compound & symmetry & system & theory & result & lab value \\
\hline
barium metavanadate & No. 21 & - & r²SCAN & E$_{form}$ -2.84 eV atom⁻¹ & formation enthalpy -2280 kJ/mol (298 K, thermochemical tables) \\
Sr$_2$RuH$_6$ & No. 225 & - & PBE & bulk modulus 49 GPa & - \\
V$_5$O$_4$H(OH) & No. 8 & - & r2SCAN+U+rVV10 & E$_{form}$ -1.74 eV atom⁻¹ & - \\
Cu$_3$Fe$_2$Te$_2$O$_{12}$ & No. 1 & - & r²SCAN & total magnetic moment per atom 0.00 μB per atom & - \\
NiAs-type cobalt(II) selenide & No. 194 & - & r²SCAN & total magnetic moment per atom 0.71 μB per atom & - \\
YThTeBr$_5$ & No. 6 & - & r2SCAN+rVV10 & E$_{form}$ -1.89 eV atom⁻¹ & - \\
PdPtI$_4$ & No. 15 & - & optB86b-vdW & density 7.08 g/cm3; E$_{compound}$ − E$_{competing}$ phases 37 meV atom⁻¹ & - \\
LaYCoAlO6 & P21 & - & r2SCAN+U & density 6.41 g/cm3 & - \\
Cu4SiS4 & I-42m & - & HSE06 & volume per atom 17.5 Å³ per atom & - \\
CaNi2Si & P63/mmc & - & PBE & theoretical E$_g$ 0.00 eV & - \\
CsTl$_2$Au$_3$Te$_3$ & No. 167 & treated as non-magnetic & r2SCAN+rVV10 & theoretical direct gap E$_g$^dir 1.25 eV & - \\
TiSnS3 & P21/m & - & HSE06 & theoretical direct gap E$_g$^dir 1.18 eV & - \\